{"formula": "ZrSeTe", "sg": "P3m1, no. 156", "case": "ultrathin sheet, 2 layers", "xc": "PBE+D3(BJ)", "remark": "doubtful", "work function Φ [eV]": 4.98}
{"formula": "Ba2N", "sg": "R-3m, no. 166", "case": "(11-20) slab, 3.9 Å film", "xc": "LDA", "remark": "doubtful", "work function Φ [eV]": 0.43}
{"formula": "BiPd", "sg": "P63/mmc", "case": "(11-20) surface, 6.4 Å film", "xc": "GGA-PBEsol", "work function Φ [eV]": 4.44}
{"formula": "NiSb2", "case": "(100)-oriented slab, about 10 Å thick, with P for the outermost Sb", "xc": "GGA-PBE", "work function Φ [eV]": 4.93}
{"formula": "TaNbP2", "sg": "P-6m2, no. 187", "case": "(11-20) slab, 8.3 Å film", "xc": "r²SCAN", "work function Φ [eV]": 4.12}
{"formula": "Sr2CoH6", "sg": "Fm-3m, no. 225", "case": "(111) slab, 17.2 Å film", "xc": "GGA-PBE", "work function Φ [eV]": 1.28}
{"formula": "Ni2GeNb", "sg": "Pmmn", "case": "(100) surface, 8.0 Å film", "xc": "GGA-PBEsol", "work function Φ [eV]": 4.32}
{"formula": "B20 MnSi", "case": "(001) slab, 6.7 Å film", "xc": "GGA-PBEsol", "work function Φ [eV]": 4.37}
{"formula": "TiIrO4", "sg": "I-4m2", "case": "(100) surface, 7.7 Å film", "xc": "GGA-PBEsol", "work function Φ [eV]": 5.88}
{"formula": "Nb2W2Mo", "sg": "C2/m, no. 12", "case": "(100) slab, 6.5 Å film", "xc": "GGA-PBE", "work function Φ [eV]": 2.95}
{"formula": "hcp Co", "case": "(0001) slab, 13.9 Å film", "xc": "GGA-PBEsol", "work function Φ [eV]": 5.11, "measured": "work function 5.1 eV (hcp, (0001) face, 300 K, photoemission)"}
{"formula": "RhCo", "sg": "R-3m, no. 166", "case": "(10-10) slab, 5.3 Å film", "xc": "GGA-PBE", "work function Φ [eV]": 4.63}
{"formula": "MoSeTe", "sg": "P2_1/m, no. 11", "case": "ultrathin sheet, 1 layer", "xc": "LDA", "work function Φ [eV]": 4.87}
{"formula": "L12-ordered Fe3Pt", "case": "(111) slab, 4.2 Å film", "xc": "GGA-PBEsol", "work function Φ [eV]": 4.91}
{"formula": "W", "sg": "Im-3m", "case": "(110) surface, 6.7 Å film", "xc": "SCAN", "work function Φ [eV]": 4.93, "measured": "work function 5.25 eV (bcc, single crystal, (110) face, field emission retarding potential)"}
{"formula": "MoSi3C4", "sg": "P3m1, no. 156", "case": "(11-20) slab, 7.8 Å film", "xc": "vdW-DF-C09", "work function Φ [eV]": 4.82}
{"formula": "Nb2AsP", "sg": "Imm2, no. 44", "case": "(010) slab, 8.5 Å film", "xc": "GGA-PBEsol", "work function Φ [eV]": 4.63}
{"formula": "Hf4CN3", "sg": "C2/m, no. 12", "case": "(010) slab, 6.5 Å film", "xc": "GGA-PBE", "work function Φ [eV]": 3.46}
{"formula": "NbWS2Se2", "case": "As_Se center (next to 2 Nb and 1 W) in a sheet, under +1.6% of biaxial strain in its plane, 25% As", "xc": "PBE+SOC", "remark": "doubtful", "work function Φ [eV]": 5.50}
{"formula": "monoclinic CoSb2", "case": "(001) slab, 8.6 Å film", "xc": "GGA-PBEsol", "work function Φ [eV]": 4.54}
{"formula": "rock-salt HfN", "sg": "Fm-3m", "case": "(001) surface, 9.0 Å film", "xc": "GGA-PBEsol", "work function Φ [eV]": 2.22, "measured": "HfN (Fm-3m): work function 3.7 eV"}
{"formula": "GaAl3", "case": "(100)-oriented slab, about 13 Å thick ({211} on the underlying cubic axes)", "xc": "GGA-PBE", "work function Φ [eV]": 4.15}
{"formula": "RuMnO4", "sg": "Cmmm, no. 65", "case": "(010) slab, 6.4 Å film", "xc": "GGA-PBE", "remark": "doubtful", "work function Φ [eV]": 6.34}
{"formula": "Ni2GeSi", "case": "(010)-oriented slab, about 12 Å thick (on the ordered crystal's own axes), with Ta for the outermost Ge", "xc": "r²SCAN", "work function Φ [eV]": 4.47}
{"formula": "ZrNbCN", "sg": "R3m", "case": "(11-20) surface, 8.0 Å film", "xc": "GGA-PBEsol", "work function Φ [eV]": 3.27}
{"formula": "ScNbB2", "sg": "Pmn2_1, no. 31", "case": "(100) slab, 6.3 Å film", "xc": "r²SCAN", "work function Φ [eV]": 3.50}
{"formula": "marcasite-type NiAs2", "case": "(100) slab, 11.7 Å film", "xc": "r²SCAN", "work function Φ [eV]": 4.85}
{"formula": "PtSeTe", "sg": "P3m1, no. 156", "case": "(11-20) slab, 7.8 Å film", "xc": "GGA-PBEsol", "work function Φ [eV]": 5.08}
{"formula": "Td-WSe2", "sg": "Pmn2_1, no. 31", "case": "ultrathin sheet, 1 layer", "xc": "PBE+D3(BJ)", "work function Φ [eV]": 4.91, "measured": "WSe2 (P63/mmc): work function 3.95 eV (monolayer, film, UPS)"}
{"formula": "Cu3Au-type TaIr3", "case": "(111) slab, 6.8 Å film", "xc": "optB88-vdW", "work function Φ [eV]": 4.95}
{"formula": "Ca2AgGe", "sg": "Amm2, no. 38", "case": "(010) slab, 5.8 Å film", "xc": "GGA-PBE", "work function Φ [eV]": 3.04}
{"formula": "CuO", "case": "(101)-oriented slab, about 8 Å thick, with Se for the outermost O", "xc": "AM05", "work function Φ [eV]": 5.08}